When BaTb2MgO5 (space group Immm) is calculated with PBEsol, quasi-harmonic to first order, the PBEsol coefficient of linear thermal expansion (CLTE) at 300 K, averaged over the three axes is 13.2 ppm/°C, the mean linear CTE (300–1000 K, PBEsol) is 14.5 ppm/°C, the thermodynamic Gruneisen parameter γ_th from PBEsol at T = 300 K is 2.11 and the (∂P/∂T)_V at 300 K from PBEsol is 5.27 MPa/K. When Ca3Al2Si4 (space group P-62m) is calculated with r2SCAN, from the optical spectrum, the free-carrier plasma energy is 3.85 eV. We ran HSE on Th(CN2)2 (space group I4/mmm, #139) and found that its calculated direct band gap is 3.74 eV. When gamma-GaSe (space group R3m) is calculated with r2SCAN+rVV10, the calculated Kane energy E_P of the lowest direct interband transition is 2.92 eV and the calculated absorption onset offset E_onset − E_g is 0.41 eV. When Li2MgIn3 (space group Pmma) is calculated with r²SCAN, the V/N is 21.0 Å³ per atom. We ran r²SCAN on InAlTeO6 (space group P312, #149) (temperature: 300, carriers: electrons, doping: 19) and found that its electron DP constant is 8.6 eV, its electronic relative permittivity ε_el provided to AMSET is 3.8, its ε_static as supplied to AMSET is 10.4, its effective PO phonon energy ħω_PO is 60 meV and its longitudinal modulus M passed to AMSET is 304 GPa. When Cs4Br9Cl3 (space group R3m, #160) is calculated with DD-r2SCANH with spin-orbit coupling, the DD-r²SCANH direct–fundamental gap difference E_g,dir − E_g is 0.07 eV. We ran an optimally tuned hybrid with spin-orbit coupling on SrZnSnSe4 (space group Ama2, #40) and found that its calculated energy band gap is 2.87 eV. Experiment gives SrZnSnSe4 (orthorhombic) a band gap of 2.14 eV. We ran r2SCAN+rVV10 on brannerite-type magnesium metavanadate and found that its wavenumber of the softest optical phonon is 173 1/cm, its max. Gamma-point phonon frequency (incl. LO/TO splitting) is 1002 1/cm and its combined spectral width of the hyperbolic regions is 664 1/cm. We ran r2SCAN+rVV10 on SrHBr (space group P4/nmm) and found that its V/N is 21.3 Å³ per atom. Measurements on it find a volume of 21.99 Å³/atom (diffraction). When La2NBr (space group P63/mmc) is calculated with r²SCAN, the density is 6.56 g/cm³ and the density of states at the Fermi level is 0.23 per eV per atom. When CsRbAu (space group Pnma, #62) is calculated with r²SCAN, the V/N is 46.4 Å³ per atom. When Co2CrO6 (space group P-31m) is calculated with r²SCAN, the net magnetization is 0.00 μ_B/atom. We ran r²SCAN on KTa3O5F6 (space group P-62m, #189) (remark: without LO-TO splitting) and found that its highest phonon wavenumber at q = 0 (without LO–TO splitting) is 894 1/cm. When MgZn(OH)4 (space group P-3m1, #164) is calculated with rev-vdW-DF2, the ΔE_f is -1.50 eV atom⁻¹. When LiTiPdTl (space group F-43m, #216) is calculated with r²SCAN, the ΔE_f is -0.32 eV atom⁻¹.